trigonal Hf₂Si₆C₇Ge [P3m1, No. 156] | DFT-PBEsol | average volume per atom: 13 Å^3/atom
cubic BaSnO3 [Pm-3m], -0.75% uniaxial strain along [110] | PBE+rVV10L | average volume per atom: 14 Å^3/atom; vs expt.: unstrained BaSnO3 (Pm-3m): volume 13.87 Å³/atom (diffraction)
orthorhombic PdPtSi₂ [Pmn2₁, No. 31], uniaxial [100] strain of -1% | PET-MAD-S 1.6 (machine-learned potential) | average volume per atom: 15 Å^3/atom
hexagonal Pb₂KAsF₂ [P-6m2, No. 187], at p = 2 GPa | DFT-PBEsol | average volume per atom: 22 Å^3/atom
tetragonal Hf₃CN₂ [I4/mmm, No. 139] | MACE-MPA-0 (machine-learned potential) | average volume per atom: 12 Å^3/atom
Ni3Cu5 [P2/m] | revPBE | average volume per atom: 12 Å^3/atom
monoclinic NiPd₂PtSi₄ [Pm, No. 6], (001)-plane biaxial strain: -0.75% | DFT-PBE | average volume per atom: 14 Å^3/atom
orthorhombic GaInN₂ [Pmc2₁, No. 26] | GFN1-xTB (tight binding) | average volume per atom: 15 Å^3/atom
Ni3AgCu2Ge2 [Pmm2] | revPBE | average volume per atom: 13 Å^3/atom
MgCd3Cu2O6 [P3m1], -0.8% biaxial strain in the (0001) plane | PET-OMat-S (machine-learned potential) | average volume per atom: 14 Å^3/atom
cubic indium [Pm-3m, No. 221] | DFT-PBEsol | average volume per atom: 27 Å^3/atom; vs expt.: In (I4/mmm): volume 25.49 Å³/atom (diffraction)
orthorhombic NbTaO₄ [Cmmm, No. 65], at p = 10 GPa | DFT-PBEsol | average volume per atom: 11 Å^3/atom
orthorhombic NiCoFe₂ [Pmmm, No. 47], (100)-plane biaxial strain: +2% | MACE-MPA-0 (machine-learned potential) | average volume per atom: 12 Å^3/atom
tetragonal Ni₅MnCoFe₇ [P4mm, No. 99] | PET-OMat-S (machine-learned potential) | average volume per atom: 11 Å^3/atom
orthorhombic Al₂CuMg [Cmcm, No. 63] | PET-OMAD-S (machine-learned potential) | average volume per atom: 16 Å^3/atom; vs expt.: volume 16.55 Å³/atom (diffraction)
orthorhombic Pd₅CuP₂As₂ [Fmm2, No. 42], (010)-plane biaxial strain: +2.4% | DFT-PBEsol | average volume per atom: 18 Å^3/atom
trigonal sulfur [P3₁21, No. 152] | DFT-PBE (remark: doubtful) | average volume per atom: 34 Å^3/atom; vs expt.: S (Fddd): volume 25.76 Å³/atom (298 K, diffraction)
C [Fmmm] | rVV10 | average volume per atom: 9 Å^3/atom; vs expt.: volume 8.74 Å³/atom (diffraction)
simple cubic tin | CHGNet 0.3.0 (machine-learned potential) | average volume per atom: 31 Å^3/atom; vs expt.: Sn (I41/amd): volume 27.05 Å³/atom (diffraction)
monoclinic PdPtCo₂Si₄ [Pm, No. 6] | DFT-PBEsol | average volume per atom: 13 Å^3/atom
tetragonal TiZrBa₂O₆ [P4/mmm, No. 123], (001)-plane biaxial strain: -4.5% | rigid-ion Morse (force field) | average volume per atom: 13 Å^3/atom
GeSi3O8 [C2] | rigid-ion Morse (force field) | average volume per atom: 14 Å^3/atom
rhombohedral Sn₅C₄Ge [R3m, No. 160] | PET-OMAD-S (machine-learned potential) (remark: doubtful: it relaxed to a cell whose proportions differ from the given one's by over 8%) | average volume per atom: 18 Å^3/atom
hexagonal titanium aluminide [P-6m2, No. 187], (0001)-plane biaxial strain: -2% | DFT (LDA) | average volume per atom: 15 Å^3/atom